DFT results

formula & symmetry & system & experimental value & functional & remark & result \\
\hline
C$_{28}$H$_{12}$F$_{4}$N$_{4}$O$_{2}$S$_{2}$ & P$\bar{1}$ & under an applied pressure of 1 GPa & C28H12F4N4O2S2 (P-1) at ambient pressure: volume 11.58 Å³/atom (298 K, diffraction) & HSE06+D3 & - & volume 10.6 Å³ per atom \\
Ba$_{3}$Ta$_{2}$CrO$_{9}$ & P$\bar{3}$m1 & +1% [0001] uniaxial strain & - & MACE-MPA-0 (machine-learned potential) & - & volume 14.2 Å³ per atom \\
NiGe$_{4}$ & P3$_{1}$21 & - & - & WC & - & density of states within about 0.4 eV of the Fermi level 0.380 states/eV per atom \\
BaRhO$_{6}$Br & P312 & - & - & r²SCAN & doubtful: two programs disagree under PBEsol & hole mass (harmonic mean over directions) 2.155 m_e \\
Sc4GaN5 & I4/m & - & - & r²SCAN & - & hole mass (harmonic mean over directions) 0.404 m_e \\
NaC9H7O7 & P-1 & -1% uniaxial strain along [001] & unstrained NaC9H7O7 (P-1): volume 10.08 Å³/atom (296 K, diffraction) & r²SCAN & - & volume 10.0 Å³ per atom \\
Ti$_{4}$Ir$_{3}$ & R$\bar{3}$ & - & - & PET-OMat-S (machine-learned potential) & - & lowest optical phonon at the zone centre (negative if imaginary) 75.32 cm⁻¹ \\
PN$_{2}$Br$_{5}$ & P1 & - & - & r2SCAN+D4 & - & hole mass (harmonic mean over directions) 1.769 m_e \\
NbRu$_{5}$Si$_{4}$ & P4/mmm & - & - & PET-OMat-S (machine-learned potential) & - & lowest optical phonon at the zone centre (negative if imaginary) 40.66 cm⁻¹ \\
Au$_{5}$Li & P$\bar{6}$2m & - & - & PET-OMat-S (machine-learned potential) & - & shear modulus (Hill average) 20.38 GPa; Young's modulus (Hill average) 57.52 GPa; elastic constant C11 137.6 GPa; elastic constant C12 105.2 GPa; elastic constant C13 83.49 GPa; elastic constant C33 152.7 GPa \\
Ga$_{4}$AlBAs$_{6}$ & P3m1 & (11$\bar{2}$0) biaxial strain, ε = -1% & - & HSE & - & theoretical smallest direct gap 0.681 eV; energy relative to the unstrained cell 2.493 meV/atom; mean in-plane stress, positive in tension -1.847 GPa \\
σ-Ta$_{2}$Al & - & -0.5% [100] uniaxial strain & - & PET-MAD-S 1.6 (machine-learned potential) & - & volume 16.9 Å³ per atom \\